Computed values

Formula & Symmetry & Case & measured & Method & Calculated smallest direct gap [eV] \\
\hline
rhombohedral RbNbCl$_{6}$ & R$\bar{3}$, #148 & at 8 GPa & - & r²SCAN & 2.425 \\
cubic ordered Sc$_{0.75}$In$_{0.25}$N & Pm$\bar{3}$m, #221 & at 3 GPa & - & OFR2 & 0.838 \\
Sr2PbO4-type cadmium orthostannate & - & -1.2% biaxial strain parallel to (100) & - & DD-r²SCANH & 2.958 \\
monoclinic Pb$_{3}$CdSe$_{4}$ & C2/m, #12 & -0.75% biaxial strain parallel to (010) & - & HSE06 & 1.358 \\
RbNaZn2Sb2 & P-3m1 & - & - & r²SCAN & 0.997 \\
ScAl4N5 & I-4m2 & - & Al0.8Sc0.2N (alloy, P63mc): band gap = 5.0 eV (film, absorption edge from spectroscopic ellipsometry) & HSE06 & 3.829 \\
HgInSe & P-6m2 & - & - & PBE0-1/3 & 2.083 \\
tetragonal ordered Ge$_{0.5}$Si$_{0.5}$O$_{2}$ & I4$_{1}$md, #109 & -1% uniaxial deformation along [110] & - & PBE0 & 6.051 \\